DFT results

Calculations on SrPtF6 (space group Fm-3m) (+1.5% biaxial strain in the (001) plane) with DFT-HSE06 yield a volume of 21.0 Å³ per atom. Calculations on Ga4N2PAs (space group P3m1) (ordered, space group P3m1, 40% unlike pairs) with DFT-HSE06 yield a calculated band gap of 0.00 eV. Calculations on ordered Cs0.25Rb0.25K0.5CaP (space group I4mm) with SevenNet-l3i5 (machine-learned potential) yield a shear modulus (Hill average) of 8.73 GPa, a Young's modulus (Hill average) of 23.01 GPa, an elastic constant C11 of 41.73 GPa, an elastic constant C12 of 8.36 GPa, an elastic constant C13 of 14.67 GPa and an elastic constant C33 of 30.82 GPa. Calculations on niobium metal (Nb) with rev-vdW-DF2 yield a density of states within about 0.2 eV of the Fermi level of 1.559 states/eV per atom and a mean Fermi velocity of 5.523 10⁵ m/s. With DFT-HSE06, we obtain for barium indium oxide (Ba2In2O5) (space group Ima2) (-1% (001) biaxial strain) a calculated band gap of 2.25 eV. As measured, Ba2In2O5 (Ima2) has an optical gap of 2.94 eV (at an unstated temperature, by diffuse reflectance spectroscopy, on a polycrystal). Calculations on FePt2Ga (space group I4/mmm) with PBEsol+DMFT yield a largest lasting moment of a d shell in the paramagnet of 2.689 μB and a largest instantaneous moment of a d shell of 2.847 μB. With AM05, we obtain for Mg3Cd2ZnO6 (space group P3m1) a calculated smallest direct gap of 0.245 eV. Calculations on LiNiI4 (space group P2/m) with r2SCAN-L yield a density of states within about 0.2 eV of the Fermi level of 0.645 states/eV per atom, a spin polarisation near the Fermi level of 41.94 % and a largest spin moment on one atom of 0.976 μB. Calculations on GaAlAs2 (space group P-4m2) (+5.4% shear strain between [100] and [001]) with DFT-r2SCAN (remark: doubtful) yield an electron effective mass of 0.19 electron masses. Calculations on BaSnHf2O6 (space group Fm-3m) with DFT (LDA) yield a volume of 13.7 Å³ per atom. With RPA@r2SCAN, we obtain for Ti4GaC2Se (space group P-6m2) a formation energy of -0.96 eV per atom. With PET-OMat-S (machine-learned potential), we obtain for AuAl3In2Se8 (space group P-4) a bulk modulus of 31 GPa. With DFT-PBEsol, we obtain for Cu2SnSeS2 (space group Cc) a mean distance from the Sn site to its 4 nearest neighbours of 2.511 Å. Calculations on Sc8BiSbTe6 (space group Fmm2) (+2% uniaxial strain along [010]) with DFT-PBEsol yield a density of states within about 0.4 eV of the Fermi level of 0.695 states/eV per atom, an energy relative to the unstrained cell of 1.806 meV/atom and a uniaxial stress, positive in tension of 1.068 GPa. With LDA (VWN), we obtain for Cu2ZnGeSTe3 (space group Amm2) (at 6 GPa) a density of states within about 0.4 eV of the Fermi level of 0.296 states/eV per atom. Calculations on B5P2AsSb2 (space group R3m) with DFT-r2SCAN (remark: doubtful: the gap is so narrow that the bands may be inverted) yield an electron effective mass of 0.39 electron masses.